* K4Ge(P2S6)2 (C2/c): rev-vdW-DF2 unit cell dimension a 11.965 angstrom, lattice parameter b 7.763 angstrom, unit-cell parameter c 23.266 angstrom, ∠(a, c) 99.60 °
* CdCl2-type MnCl₂: MS2 unit cell dimension a 3.672 angstrom, unit-cell parameter c 18.645 angstrom; vs expt.: a = 3.711, c = 17.59 Å (scacchite, 298 K, X-ray diffraction)
* ReSi (P213): revPBE+D3 average volume per atom 13.2 Å³/atom; vs expt.: volume 13.61 Å³/atom (diffraction)
* K₂Te (Fm-3m): r²SCANh computed VBM–CBM gap 3.06 eV
* double perovskite Sr₂YbNbO₆: RPBE Yb spin moment 0.82 μ_B
* B1 AgBr: r²SCAN0 ε_s 12.3; vs expt.: static permittivity 13.1 (rock-salt, at 1 MHz)
* YVO4 (I41/amd), on the r2SCAN structure: HSE06 with spin-orbit coupling computed VBM–CBM gap 4.49 eV; vs expt.: band gap 3.7 eV (phosphor host, Eu activated)
* NaGe₃P₃ (Pmc2₁): PBE0 computed min. direct gap 2.74 eV